{"compound": "δ-HfN", "system": "(001) facet, film thickness 8.9 Å", "method": "WC", "density of states within about 0.2 eV of the Fermi level [states/eV per atom]": 0.377}
{"compound": "MoW2Nb", "space_group": "Imm2, orthorhombic", "system": "(010) facet, film thickness 9.1 Å", "method": "PBEsol", "density of states within about 0.2 eV of the Fermi level [states/eV per atom]": 0.712}
{"compound": "Ga2RuLi", "space_group": "Fm-3m, cubic", "system": "(110) facet, film thickness 8.6 Å", "method": "PBE", "density of states within about 0.2 eV of the Fermi level [states/eV per atom]": 0.397}
{"compound": "SnRh2", "space_group": "Pnma, orthorhombic", "system": "(100) facet, film thickness 8.3 Å", "method": "PBEsol", "density of states within about 0.2 eV of the Fermi level [states/eV per atom]": 0.967}
{"compound": "NbW", "system": "film with its surfaces parallel to the (100) planes, ~10 Å thick", "method": "optB88-vdW", "density of states within about 0.2 eV of the Fermi level [states/eV per atom]": 1.199}
{"compound": "PtCo2Fe", "space_group": "C2/m, monoclinic", "system": "(010) facet, film thickness 3.9 Å", "method": "LDA", "density of states within about 0.2 eV of the Fermi level [states/eV per atom]": 1.283, "spin polarisation near the Fermi level [%]": -66.01, "largest spin moment on one atom [μB]": 2.802}
{"compound": "BP", "system": "film with its surfaces parallel to the (10-10) planes, roughly 8 Å in thickness, outermost B sites occupied by Ga", "method": "PBEsol", "density of states within about 0.2 eV of the Fermi level [states/eV per atom]": 0.344}
{"compound": "CuPt", "space_group": "C2/m, monoclinic", "system": "(100) facet, film thickness 14.6 Å", "method": "r2SCAN", "density of states within about 0.2 eV of the Fermi level [states/eV per atom]": 0.779}
{"compound": "B2 FeCo", "space_group": "Pm-3m, cubic", "system": "(110) facet, film thickness 10.0 Å", "method": "PBEsol", "density of states within about 0.2 eV of the Fermi level [states/eV per atom]": 0.662, "spin polarisation near the Fermi level [%]": -50.45, "largest spin moment on one atom [μB]": 2.877}
{"compound": "CuPt-ordered Ga2AsSb", "system": "(11-20) facet, film thickness 6.2 Å", "method": "PBEsol", "remark": "doubtful", "density of states within about 0.2 eV of the Fermi level [states/eV per atom]": 0.076}
{"compound": "IrGe", "space_group": "Pnma, orthorhombic", "system": "(010) facet, film thickness 3.6 Å", "method": "r2SCAN", "density of states within about 0.2 eV of the Fermi level [states/eV per atom]": 0.617}
{"compound": "Al2NiRu", "system": "film with its surfaces parallel to the (110) planes, roughly 10 Å in thickness, outermost Al sites occupied by Ti", "method": "r2SCAN", "density of states within about 0.2 eV of the Fermi level [states/eV per atom]": 0.564}
{"compound": "NbSiAs", "system": "(100) film, about 10 Å thick, with N for the outermost As", "method": "r2SCAN", "density of states within about 0.2 eV of the Fermi level [states/eV per atom]": 0.337}
{"compound": "hcp Ni", "method": "LDA", "density of states within about 0.2 eV of the Fermi level [states/eV per atom]": 2.107, "spin polarisation near the Fermi level [%]": -82.58, "largest spin moment on one atom [μB]": 0.630, "measured": "Ni (Fm-3m): ordered moment 0.62 μB (for Ni, neutron scattering)"}
{"compound": "CoNiGeSi", "space_group": "P21", "system": "(100) surface, 4.6 Å film", "method": "PBEsol", "density of states within about 0.2 eV of the Fermi level [states/eV per atom]": 0.635}
{"compound": "RuCoPtNi", "space_group": "P4mm", "system": "(110) surface, 5.6 Å film", "method": "r2SCAN", "density of states within about 0.2 eV of the Fermi level [states/eV per atom]": 1.148, "spin polarisation near the Fermi level [%]": -32.31, "largest spin moment on one atom [μB]": 2.096}